Simulation summary

crystal  symmetry  system  functional  remark  result  lab value
Ti(SeO3)2  P21/c  -  hybrid DFT (HSE06)  -  computed Eg (direct) 4.03 eV  -
alpha-zirconium  -  (10-13) face  DFT (r2SCAN)  -  surface energy γ 1.89 J m⁻²  Zr (α (hcp), P63/mmc): mean surface energy 1.9 J/m²
NiGaSn intermetallic  No. 216  -  DFT (r2SCAN)  -  density ρ 7.95 g cm⁻³; decomposition energy (negative if stable) 44 meV/atom; cohesion energy 3.82 eV/atom; total density of states (TDOS) at EF 0.31 per eV per atom  -
Rh3SbTe  No. 26  -  a learned potential  -  energy difference E(lowest other structure found) − E(crystal) with both relaxed by an ML potential instead of DFT -29 meV/atom  -
ZnIn2SnO6  Ibca  carriers: electrons  hybrid DFT (HSE06)  -  HSE06 electron effective mass along the lightest direction 0.24 mₑ; HSE06 electron effective mass along the heaviest direction 0.24 mₑ; assured electron density-of-states effective mass (HSE06) 0.24 mₑ; HSE06 Fermi surface complexity factor for electrons 1; assured electron complexity factor (HSE06) 1; min[E_CB2(k) − E_CB1(k)] for k near the CBM (HSE06, up to 5 eV) 3.99 eV  -
LuCo3NiB  Cmmm  -  r2SCAN+rVV10  -  volume per atom 11.9 Å3/atom  -
MnPd5S  P4/mmm  (001) surface  RPA, on RPBE's structures  -  adsorption energy ΔE_ads of H at the random-phase approximation (RPA) level -0.53 eV  -
Ag16Hg7Ge8NbO32  No. 1  -  DFT (r2SCAN)  -  magnetic moment per atom 0.00 μB/atom  -
Ag7Zn(P2O7)4  No. 5  -  DFT (r2SCAN)  the magnetic order is undecided  magnetic moment per atom 0.02 μB/atom  -
chromium vanadate-III  -  -  DFT (r2SCAN)  -  computed Eg 1.99 eV  optical gap 2.62 eV (from a Tauc plot for direct transitions, at room temperature, by optical absorption, on a pressed polycrystalline pellet)
V16Se15Br  No. 8  -  DFT (r2SCAN)  -  density ρ 5.80 g cm⁻³; decomposition energy (negative if stable) 59 meV/atom; cohesion energy 4.56 eV/atom  -
CoSn8  P-62m  -  r2SCAN+rVV10  -  incompressibility 55 GPa  -
GdNiIn5  P4/mmm  -  DFT (r2SCAN)  -  volume per atom 22.4 Å3/atom  -
Tb2Rh3Ge (terbium rhodium germanide)  No. 166  -  DFT (r2SCAN)  -  volume per atom 17.6 Å3/atom  -
AgCuSe2 (silver copper selenide)  No. 14  -  DFT (r2SCAN)  -  volume per atom 20.3 Å3/atom  -
Mg2NCl  R-3m  -  hybrid DFT (HSE06)  -  computed Eg 3.71 eV  -
Na7Sr8Mn8CuH48  No. 44  -  hybrid DFT (HSE06)  -  volume per atom 11.3 Å3/atom  -
Pb2Ti3O8 (lead titanium oxide)  No. 12  -  r2SCAN+U  -  density ρ 6.28 g cm⁻³; decomposition energy (negative if stable) 22 meV/atom  -
Rb2MoO4  C2/m  (100) surface  r2SCAN+rVV10  -  surface energy γ 0.32 J m⁻²  -
Rb2PtTe2 (rubidium platinum telluride)  No. 71  -  r2SCAN+rVV10  -  ΔEf -0.94 eV/atom  -
UNBr  R-3m  -  r2SCAN+D4  -  interlayer slip barrier per unit area 0.97 meV/Å^2; interlayer sliding barrier (at the harder gap if there are two) 0.97 meV/Å^2  -
barium ditelluride  No. 140  -  hybrid DFT (HSE06)  -  p-type Fermi surface complexity factor calculated with the HSE06 hybrid functional 1.4; minimum effective mass of holes over all directions at the HSE06 level 0.29 mₑ; largest principal hole effective mass (HSE06) 1.76 mₑ; HSE06 minimum direct VB1–VB2 splitting near the VBM 1.17 eV; assured hole complexity factor calculated with the HSE06 hybrid functional 1.4; assured m*_DOS,h (HSE06) 0.51 mₑ  -
Sr2PtZn intermetallic  No. 160  -  r2SCAN+rVV10  -  modulus of rigidity 11 GPa; modulus of elasticity in tension 29 GPa  -
zircon-type TmCrO4  -  -  hybrid DFT (HSE06)  4f levels left out  computed Eg (direct) 2.35 eV  -